Crystal; Space group; System; Functional; Result; lab value
Ag2GaAlO4; C2/m; temperature: 300; Boltzmann equation in r2SCAN; "direction-averaged lattice contribution to the thermal conductivity at 300 K from Boltzmann transport theory at the r2SCAN level 24.18 W/m·K; minimum over directions of the r2SCAN lattice thermal conductivity (LTC) at 300 K 17.52 W/m·K; lattice thermal conductivity anisotropy κ_max/κ_min at 300 K (r2SCAN) 1.82; mean relative phonon linewidth at 300 K (r2SCAN) 1.2 %; wave-like tunneling fraction of the lattice thermal conductivity at 300 K from the Boltzmann transport equation with r2SCAN 1.17 %"; -
Zn3BeS4; I-42m; temperature: 300, grain: 20; Boltzmann equation in r2SCAN; "direction-averaged lattice contribution to the thermal conductivity at 300 K from Boltzmann transport theory at the r2SCAN level 18.81 W/m·K; κ_lat along the lowest-conductivity axis (T = 300 K, BTE, r²SCAN) 18.43 W/m·K; max/min LTC anisotropy at 300 K (DFT-r2SCAN + BTE) 1.06; mean fractional phonon linewidth at T = 300 K from r²SCAN Boltzmann transport calculations 0.75 %; wave-like tunneling fraction of the lattice thermal conductivity at 300 K from the Boltzmann transport equation with r2SCAN 0.55 %; average lattice thermal conductivity at 300 K for a grain size of 20 nm (r2SCAN) 2.91 W/m·K"; -
Ba5Ga6O14; P2_1/c; temperature: 300; Boltzmann equation in r2SCAN; "direction-averaged lattice contribution to the thermal conductivity at 300 K from Boltzmann transport theory at the r2SCAN level 1.40 W/m·K; minimum over directions of the r2SCAN lattice thermal conductivity (LTC) at 300 K 1.11 W/m·K; lattice thermal conductivity anisotropy κ_max/κ_min at 300 K (r2SCAN) 1.44; mean relative phonon linewidth at 300 K (r2SCAN) 2.7 %; wave-like tunneling fraction of the lattice thermal conductivity at 300 K from the Boltzmann transport equation with r2SCAN 31.42 %"; -
MgCdZn2Te4; I-4; temperature: 300; Boltzmann equation in r2SCAN+rVV10; "direction-averaged lattice contribution to the thermal conductivity at 300 K from Boltzmann transport theory at the r2SCAN level 6.66 W/m·K; κ_lat along the lowest-conductivity axis (T = 300 K, BTE, r²SCAN) 6.46 W/m·K; max/min LTC anisotropy at 300 K (DFT-r2SCAN + BTE) 1.04; mean fractional phonon linewidth at T = 300 K from r²SCAN Boltzmann transport calculations 1.15 %; wave-like tunneling fraction of the lattice thermal conductivity at 300 K from the Boltzmann transport equation with r2SCAN 1.12 %"; -
ordered Mg0.2Zn0.8Se; I-4; temperature: 300; Boltzmann equation in r2SCAN; "direction-averaged lattice contribution to the thermal conductivity at 300 K from Boltzmann transport theory at the r2SCAN level 12.95 W/m·K; κ_lat along the lowest-conductivity axis (T = 300 K, BTE, r²SCAN) 12.51 W/m·K; max/min LTC anisotropy at 300 K (DFT-r2SCAN + BTE) 1.05; mean fractional phonon linewidth at T = 300 K from r²SCAN Boltzmann transport calculations 0.89 %; wave-like tunneling fraction of the lattice thermal conductivity at 300 K from the Boltzmann transport equation with r2SCAN 1.18 %"; -
TmAgTe2; P3m1; temperature: 300; Boltzmann equation in r2SCAN; "direction-averaged lattice contribution to the thermal conductivity at 300 K from Boltzmann transport theory at the r2SCAN level 0.85 W/m·K; minimum over directions of the r2SCAN lattice thermal conductivity (LTC) at 300 K 0.638 W/m·K; max/min LTC anisotropy at 300 K (DFT-r2SCAN + BTE) 1.50; mean fractional phonon linewidth at T = 300 K from r²SCAN Boltzmann transport calculations 6.78 %; wave-like tunneling fraction of the lattice thermal conductivity at 300 K from the Boltzmann transport equation with r2SCAN 13.59 %"; -
tellurobismuthite (bismuth telluride); -; temperature: 300, grain: 50; Boltzmann equation in r2SCAN+rVV10; "direction-averaged lattice contribution to the thermal conductivity at 300 K from Boltzmann transport theory at the r2SCAN level 1.72 W/m·K; κ_lat along the lowest-conductivity axis (T = 300 K, BTE, r²SCAN) 0.75 W/m·K; max/min LTC anisotropy at 300 K (DFT-r2SCAN + BTE) 2.93; mean fractional phonon linewidth at T = 300 K from r²SCAN Boltzmann transport calculations 2.10 %; wave-like tunneling fraction of the lattice thermal conductivity at 300 K from the Boltzmann transport equation with r2SCAN 4.99 %; average lattice thermal conductivity at 300 K for a grain size of 50 nm (r2SCAN) 1.1 W/m·K"; thermal conductivity 0.016 W/(cm K)
La3Mg2TaO9; P2_1/c; temperature: 300; Boltzmann equation in r2SCAN; "direction-averaged lattice contribution to the thermal conductivity at 300 K from Boltzmann transport theory at the r2SCAN level 2.76 W/m·K; mean fractional phonon linewidth at T = 300 K from r²SCAN Boltzmann transport calculations 2.82 %; wave-like tunneling fraction of the lattice thermal conductivity at 300 K from the Boltzmann transport equation with r2SCAN 25.00 %"; -
α-silicon nitride; -; temperature: 300, grain: 1; Boltzmann equation in r2SCAN; "direction-averaged lattice contribution to the thermal conductivity at 300 K from Boltzmann transport theory at the r2SCAN level 154.26 W/m·K; κ_lat along the lowest-conductivity axis (T = 300 K, BTE, r²SCAN) 139.74 W/m·K; max/min LTC anisotropy at 300 K (DFT-r2SCAN + BTE) 1.31; mean fractional phonon linewidth at T = 300 K from r²SCAN Boltzmann transport calculations 0.17 %; wave-like tunneling fraction of the lattice thermal conductivity at 300 K from the Boltzmann transport equation with r2SCAN 0.37 %; average lattice thermal conductivity at 300 K for a grain size of 1 nm (BTE, r2SCAN) 2.09 W/m·K"; thermal conductivity 59 W/(m K) (300 K)
ZnIn2GeN4; Pc; temperature: 300; Boltzmann equation in r2SCAN; "direction-averaged lattice contribution to the thermal conductivity at 300 K from Boltzmann transport theory at the r2SCAN level 36.53 W/m·K; κ_lat along the lowest-conductivity axis (T = 300 K, BTE, r²SCAN) 32.75 W/m·K; max/min LTC anisotropy at 300 K (DFT-r2SCAN + BTE) 1.22; mean fractional phonon linewidth at T = 300 K from r²SCAN Boltzmann transport calculations 0.42 %; wave-like tunneling fraction of the lattice thermal conductivity at 300 K from the Boltzmann transport equation with r2SCAN 0.31 %"; -
Ba4In2Te2Se5; Imm2; temperature: 300; Boltzmann equation in r2SCAN; "direction-averaged lattice contribution to the thermal conductivity at 300 K from Boltzmann transport theory at the r2SCAN level 0.93 W/m·K; κ_lat along the lowest-conductivity axis (T = 300 K, BTE, r²SCAN) 0.65 W/m·K; max/min LTC anisotropy at 300 K (DFT-r2SCAN + BTE) 2.24; mean fractional phonon linewidth at T = 300 K from r²SCAN Boltzmann transport calculations 2.66 %; wave-like tunneling fraction of the lattice thermal conductivity at 300 K from the Boltzmann transport equation with r2SCAN 9.40 %"; -
Ga3BO6; Pnma; temperature: 300; Boltzmann equation in r2SCAN; "direction-averaged lattice contribution to the thermal conductivity at 300 K from Boltzmann transport theory at the r2SCAN level 5.31 W/m·K; minimum over directions of the r2SCAN lattice thermal conductivity (LTC) at 300 K 4.69 W/m·K; max/min LTC anisotropy at 300 K (DFT-r2SCAN + BTE) 1.30; mean fractional phonon linewidth at T = 300 K from r²SCAN Boltzmann transport calculations 1.93 %; wave-like tunneling fraction of the lattice thermal conductivity at 300 K from the Boltzmann transport equation with r2SCAN 10.26 %"; -